{"formula": "tetragonal barium trisulfide", "sg": "P4̄2₁m, tetragonal", "xc": "r2SCAN+rVV10", "electron effective mass [m_0]": 0.78}
{"formula": "tetragonal Cu₈Au", "sg": "I4/mmm, tetragonal", "case": "(301) surface", "xc": "r²SCAN", "remark": "on (301), O next to Cu, H to Au and Cu", "ΔE‡_diss(H₂O*, r²SCAN) [eV]": 1.07, "dissociative adsorption barrier of gas-phase H₂O (r2SCAN) [eV]": 0.70, "r2SCAN dissociative adsorption energy of H₂O (adjacent fragments) [eV]": -0.27, "transition-state energy E_TS for dissociative adsorption of H₂O (r²SCAN) [eV]": 0.698}
{"formula": "zircon-type thorium orthogermanate", "xc": "r²SCAN", "hole polaron level above the VBM [eV]": 1.66, "hole self-trapping energy [eV]": 0.425}
{"formula": "rhombohedral La₂ZnNiO₆", "sg": "R3̄, rhombohedral", "xc": "r2SCAN+U", "volume per atom [Å3/atom]": 12}
{"formula": "Y3Cu11", "sg": "Immm", "case": "(011) surface", "xc": "r²SCAN", "remark": "on (011), with the saddle 0.49 eV below the gas", "dissociative adsorption barrier of gas-phase H₂O (r2SCAN) [eV]": 0.00}
{"formula": "cubic Zn₃BeTe₄", "sg": "P4̄3m, cubic", "xc": "r²SCAN", "volume per atom [Å3/atom]": 27}
{"formula": "tetragonal ordered Mg₀.₂Cd₀.₄Zn₀.₄S", "sg": "I4̄m2, tetragonal", "xc": "r²SCAN", "incompressibility [GPa]": 67}
{"formula": "chalcopyrite CdSiAs2", "sg": "I-42d", "xc": "G₀W₀@r2SCAN, before the exciton", "theoretical G0W0 band gap without excitonic effects [eV]": 1.49}
{"formula": "orthorhombic Cu₂TiS₄", "sg": "Imma, orthorhombic", "case": "(013) surface", "xc": "r²SCAN", "work function [eV]": 5.7}
{"formula": "rhombohedral digadolinium carbide", "sg": "R3̄m, rhombohedral", "experimental value": "saturation moment per atom 5.2 μB (anti-CdCl2-type layered rhombohedral, single crystal, 2 K, vibrating sample magnetometry)", "xc": "optB86b-vdW", "maximum local moment m_max [μB]": 6.99, "J_s [T]": 2.56, "unsigned degree of spin polarisation at E_F [%]": 5, "energetic preference for ferromagnetism over the lowest-lying alternative ordering [meV per magnetic atom]": 27}
{"formula": "rhombohedral Sb2Se3", "sg": "R-3m", "xc": "the RPA on two polymorphs (on r2SCAN's orbitals)", "RPA energy relative to the other polymorph [meV/atom]": 21}
{"formula": "LaZrSb", "sg": "P4/nmm", "xc": "r²SCAN", "elastic shear modulus [GPa]": 37, "Young's modulus E [GPa]": 95}
{"formula": "monoclinic Rb₂W(O₂)₄", "sg": "P2₁/c, monoclinic", "xc": "G₀W₀@r2SCAN (with r2SCAN's spin-orbit coupling added)", "theoretical lowest direct energy gap at the G0W0 level including spin–orbit interaction [eV]": 5.57, "theoretical G0W0+SOC direct–fundamental gap difference [eV]": 0.08}
{"formula": "monoclinic Ag₂In₂GeSe₆", "sg": "Cc, monoclinic", "experimental value": "optical gap 1.55 eV (single crystal, 300 K, at fixed absorption level 300 cm-1, optical transmission)", "xc": "r²SCAN", "theoretical VBM–CBM gap [eV]": 0.8}
{"formula": "trigonal HgAs₂", "sg": "P3̄m1, trigonal", "xc": "r2SCAN+rVV10", "elastic shear modulus [GPa]": 12, "Young's modulus E [GPa]": 31}
{"formula": "trigonal CaGa₂H₂", "sg": "P3̄m1, trigonal", "case": "(011̄3) surface", "xc": "r²SCAN", "surface energy σ [J m-2]": 0.8}
{"formula": "CdBeS2", "sg": "I-42d", "xc": "r²SCAN", "density [g cm⁻³]": 4.04, "E_hull (compound itself excluded from the hull) [meV/atom]": 36, "atomisation energy per atom [eV per atom]": 3.67}
{"formula": "orthorhombic lanthanum tetraphosphate", "sg": "C222₁, orthorhombic", "xc": "an estimate of Ce³⁺'s light (PBEsol ΔSCF and a learned potential's force constants)", "estimated Stokes shift for trivalent cerium [eV]": 0.12, "predicted full width at half maximum of each of the two Ce³⁺ emission sub-bands at 300 K [meV]": 149}
{"formula": "rhombohedral InSiS₃", "sg": "R3̄, rhombohedral", "xc": "r2SCAN+rVV10", "hole self-trapping energy [eV]": 0.11, "hole polaron level above the VBM [eV]": 0.54}
{"formula": "Ba8Sr2Au3WO16", "sg": "P-4m2", "xc": "r²SCAN", "volume per atom [Å3/atom]": 18}
{"formula": "cubic cerium(IV) oxide", "xc": "r²SCAN", "magnetization M [Bohr magnetons per atom]": 0.0}
{"formula": "orthorhombic dinickel orthosilicate", "sg": "Pnma, orthorhombic", "experimental value": "ordered moment 2.03 μB (for Ni, 2 K, neutron powder diffraction)", "xc": "r2SCAN+U", "maximum local moment m_max [μB]": 1.72, "J_s [T]": 0.00, "energetic preference for ferromagnetism over the lowest-lying alternative ordering [meV per magnetic atom]": -4}
{"formula": "rhombohedral ZnAlAsS", "sg": "R3m, rhombohedral", "xc": "r2SCAN+rVV10", "density [g cm⁻³]": 3.93, "E_hull (compound itself excluded from the hull) [meV/atom]": 4, "atomisation energy per atom [eV per atom]": 3.68}
{"formula": "FeNiSi", "sg": "Pnma", "case": "(210) surface", "xc": "PET-MAD", "E_ads(H₂O, molecular) (MLIP energies and geometries) [eV]": -0.58}
{"formula": "orthorhombic CaZrO3", "sg": "Pnma", "xc": "r²SCAN", "elongation of the Wulff polyhedron": 1.04, "flatness of the Wulff polyhedron": 1.01, "area fraction of the dominant facet family in the Wulff shape [%]": 43, "weighted surface energy of the Wulff shape [J m-2]": 1.36, "energy of formation for a particle 5 nanometres in size [eV per atom]": -3.455, "degree of sphericity of the equilibrium crystal habit": 0.939}
{"formula": "triclinic Mg₈Hg₃OsS₁₂", "sg": "P1, triclinic", "xc": "r²SCAN", "theoretical VBM–CBM gap [eV]": 0.7}
{"formula": "AlSiP3", "sg": "Pnma", "xc": "r2SCAN+rVV10", "density [g cm⁻³]": 2.79, "E_hull (compound itself excluded from the hull) [meV/atom]": 4, "atomisation energy per atom [eV per atom]": 4.24}
{"formula": "cubic Ni₇BeSi₁₆", "sg": "Fm3̄m, cubic", "case": "(331) surface, no spin", "xc": "r²SCAN", "surface energy σ [J m-2]": 1.2}
{"formula": "Tm2Rh3Ge5", "sg": "C2/c", "xc": "r²SCAN", "incompressibility [GPa]": 140}
{"formula": "monoclinic Mg₃Te₂Se", "sg": "Cc, monoclinic", "xc": "r2SCAN+rVV10", "density [g cm⁻³]": 3.67, "E_hull (compound itself excluded from the hull) [meV/atom]": 18, "atomisation energy per atom [eV per atom]": 3.35}
{"formula": "rhombohedral ordered Zr₀.₂₅Ti₀.₇₅N", "sg": "R3̄m, rhombohedral", "xc": "r²SCAN", "formation energy from the elements [eV per atom]": -1.9}
{"formula": "orthorhombic BaGa₂Sb₂", "sg": "Pnma, orthorhombic", "case": "point defect Hᵢ", "xc": "the study of a defect (r2SCAN+rVV10, against HSE06's band edges)", "defect formation enthalpy at mid-gap E_F under the growth conditions most favourable to the defect [eV]": 1.28}